* Ba1 O6 Sr1 Ti2 (space group Pm), +1.6% biaxial strain in the (100) plane, other dimensions held: DFT (PBEsol) (remark: doubtful) orientationally averaged effective hole mass (harmonic average) 1.216 m0
* Ge3 N8 Si3 (space group C2): DFT-LDA Voigt–Reuss–Hill shear modulus 125.4 GPa, E_Hill 320.2 GPa
* Si (space group C2/m): DFT (PBEsol) lowest Γ-point phonon frequency excluding acoustic modes (imaginary reported as negative) 71.91 cm-1
* MgNb3 (space group Pm-3n), +2% biaxial strain in the (001) plane: PET-OMat-S (machine-learned potential) average volume per atom 18.9 Å3/atom
* Ba1 Bi1 Li1 (space group P-6m2): DFT (PBE) Voigt–Reuss–Hill shear modulus 18.21 GPa, E_Hill 44.33 GPa, C11 57.14 GPa, C12 14.54 GPa, C13 9.42 GPa
* CsCl (space group Pm-3m), -4.5% biaxial strain in the (110) plane: PET-OMAD-S (machine-learned potential) average volume per atom 31.6 Å3/atom; vs expt.: unstrained CsCl (Pm-3m): volume 35.04 Å³/atom (diffraction)
* HgZn3S4 (space group P3m1): PET-OMAD-S (machine-learned potential) average volume per atom 20.6 Å3/atom
* Ni1 Pt2 Si4 Ti1 (space group Pm), +1% uniaxial strain along [010]: DFT (PBE) mean density of states in a window of roughly ±0.2 eV centred on E_F 0.565 states/eV per atom, strain energy 0.464 meV per atom, axial stress under uniaxial loading (tensile positive) 0.975 GPa